Calculated properties

tetragonal GaAl$_2$Sb$_3$ in No. 119 by HSE -> calculated E$_g$ (direct) 1.398 eV
monoclinic Cu$_2$HgSiSeS$_2$Te in No. 8 by HSE -> calculated E$_g$ (direct) 1.277 eV
orthorhombic SiO$_2$ in No. 72 by GGA-PBEsol -> calculated E$_g$ (direct) 5.784 eV [measured: SiO2 (P42/mnm): optical gap = 8.75 eV (single crystal, 290 K, optical absorption threshold)]
tetragonal MgZnO$_2$ in No. 115 by WC -> calculated E$_g$ (direct) 1.652 eV [measured: MgZnO2 (alloy, P63mc): band gap = 4.5 eV (film)]